SrVN2 (P4/nmm), at a pressure of 20 GPa by r2SCAN -> volume 12.2 Å³/atom
ordered Hf0.25Zr0.75O2 (C222) by MACE-MPA-0 (machine-learned potential) -> volume 14.8 Å³/atom
hcp aluminum (P63/mmc), initial structure: hcp by PBEsol -> volume 16.3 Å³/atom; vs experimental value: Al (Fm-3m): volume = 16.60 Å³/atom (diffraction)
Cu2NiPb (Fm-3m) by r2SCAN+rVV10 -> volume 14.2 Å³/atom
ordered Ge0.2Si0.8 (R-3m) by PET-OMAD-S (machine-learned potential) -> volume 20.5 Å³/atom
TaVO5 (P2/m) by MACE-MPA-0 (machine-learned potential) -> volume 13.2 Å³/atom; vs experimental value: TaVO5 (Pnma): volume = 16.19 Å³/atom (diffraction)
TaTiRe2 (P2/m), -1.5% biaxial strain in the (001) plane by PET-OMAD-S (machine-learned potential) -> volume 15.2 Å³/atom
Lu2In3Zn3 (Pmm2) by PET-OMAD-S (machine-learned potential) -> volume 20.2 Å³/atom